{"formula": "NbSn2Se2S4", "sg": "C2/m", "case": "-1.5% (001) biaxial strain", "xc": "r2SCAN+D3(BJ)", "longest S bond length in the first coordination shell [Å]": 2.643, "out-of-plane strain normal to (001) [%]": 0.750}
{"formula": "Mg-Y-Ag compound Mg3Y4Ag", "sg": "P4/mmm", "case": "-1% (110) biaxial strain", "xc": "hybrid DFT (HSE06)", "calculated band gap Eg [eV]": 0.0}
{"formula": "YI3O9", "sg": "P21/c", "xc": "DFT (r2SCAN)", "bulk modulus B0 [GPa]": 28}
{"formula": "silver thallium hafnium sulfide Ag3TlHfS4", "sg": "P-43m", "xc": "WC", "reciprocal of the direction-averaged inverse hole effective mass [m_e]": 0.788}
{"formula": "bismuth indium telluride Bi3InTe6", "sg": "R3m", "xc": "PET-OMAD-S+D3(BJ) (machine-learned potential)", "bulk modulus B0 [GPa]": 44}
{"formula": "zinc lead tin sulfide ZnPb2SnS4", "sg": "C2/m", "xc": "DFT (PBEsol)", "average volume per atom [Å³ per atom]": 23}
{"formula": "copper gallium telluride CuGa2Te4", "sg": "Aem2", "xc": "MACE-MPA-0 (machine-learned potential)", "average volume per atom [Å³ per atom]": 30}
{"formula": "Sr3MnFeO7", "sg": "Cmcm", "xc": "hybrid DFT (HSE06)", "remark": "not the ground state; doubtful: it includes the strain energy of another functional's geometry", "energy relative to the ordered I4mm structure [meV/atom]": -6.455}
{"formula": "Ga3AlPSb3", "sg": "Pmm2", "xc": "TASK", "reciprocal of the direction-averaged inverse hole effective mass [m_e]": 0.146}
{"formula": "Pd-In compound Pd3In7", "sg": "Im-3m", "case": "uniaxial strain ε = +1.2% along [001]", "xc": "DFT (r2SCAN)", "remark": "doubtful", "DOS within ~0.4 eV of EF [states/eV per atom]": 0.273}
{"formula": "lithium orthophosphate", "sg": "P-43m", "xc": "MACE-MPA-0 (machine-learned potential)", "ΔHf [eV/atom]": -2.5, "experiment": "Li3PO4 (phase not stated): formation enthalpy = -2095.8 kJ/mol (298.15 K)"}
{"formula": "Na5CoSeO2", "sg": "P4/mmm", "xc": "MACE-MPA-0 (machine-learned potential)", "polycrystalline shear modulus in the Voigt-Reuss-Hill approximation [GPa]": 18.80, "E_VRH [GPa]": 47.55, "elastic stiffness constant C11 [GPa]": 65.20, "elastic stiffness constant C12 [GPa]": 7.86, "elastic stiffness constant C13 [GPa]": 20.61, "elastic stiffness constant C33 [GPa]": 79.78}
{"formula": "Sc3RuCoGa4", "sg": "P-6", "case": "-1.6% biaxial strain in the (0001) plane", "xc": "DFT (r2SCAN)", "DOS within ~0.2 eV of EF [states/eV per atom]": 0.546, "E(ε) − E(0) [meV/atom]": 5.070, "mean in-plane normal stress in the tension-positive convention [GPa]": -2.988}
{"formula": "Zr-Nb-Zn compound ZrNbZn6", "sg": "Amm2", "xc": "MACE-MPA-0 (machine-learned potential)", "bulk modulus B0 [GPa]": 143}
{"formula": "Fe5MnSi2", "sg": "P-4m2", "xc": "DFT (PBEsol)", "DOS within ~0.2 eV of EF [states/eV per atom]": 0.957, "spin polarization around the Fermi energy [%]": 47.58, "largest atomic spin magnetic moment [Bohr magnetons]": 2.329, "MCA energy (positive for easy-axis anisotropy) [meV/atom]": -0.002, "K_MCA (> 0 for an easy axis) [MJ/m³]": -0.025, "local orbital moment on the most magnetic species [Bohr magnetons]": 0.024}
{"formula": "Ca-Au-Mg compound CaAuMg3", "sg": "I4mm", "xc": "WC", "remark": "doubtful: it includes the strain energy of another functional's geometry", "ΔHf [eV/atom]": -0.3}
{"formula": "scandium platinum sulfide Sc6PtS2", "sg": "P-62m", "xc": "hybrid DFT (HSE06)", "DOS within ~0.2 eV of EF [states/eV per atom]": 0.725}
{"formula": "AgCuZnSnSe4", "sg": "P1", "xc": "DFT (r2SCAN)", "energy relative to the ordered I-4 structure [meV/atom]": -4.105}
{"formula": "stannous sulfide", "case": "two-dimensional crystal, same cell size and shape as SnSe", "xc": "DFT (PBEsol)", "remark": "doubtful", "reciprocal of the direction-averaged inverse hole effective mass [m_e]": 0.262}
{"formula": "C4H10F4GeS2", "sg": "P2_1/c", "xc": "r2SCAN+D3(BJ)", "average volume per atom [Å³ per atom]": 10, "experiment": "volume = 10.28 Å³/atom (120 K, diffraction)"}
{"formula": "Hf-Ta-Ti-Cr compound Hf2TaTiCr8", "sg": "P-4m2", "xc": "MACE-MPA-0 (machine-learned potential)", "lowest zone-center optical phonon frequency (negative if imaginary) [cm-1]": 90.49}
{"formula": "Cd2Hg2ZnSe5", "sg": "I-4m2", "case": "+2% uniaxial strain along [001], other dimensions held", "xc": "N12", "E(ε) − E(0) [meV/atom]": 1.735, "uniaxial stress σ (positive in tension) [GPa]": 1.250}
{"formula": "ordered Mo0.5W0.5Cr5", "sg": "P-1", "xc": "HISS", "DOS within ~0.4 eV of EF [states/eV per atom]": 0.398}
{"formula": "barium molybdenum fluoride BaMoF6", "sg": "R-3", "case": "+1.12% [11-20]/[0001] shear strain", "xc": "DFT (r2SCAN)", "remark": "doubtful: the average over energy may be far from the value at the Fermi level itself, and can even change the other way", "DOS within ~0.2 eV of EF [states/eV per atom]": 0.995}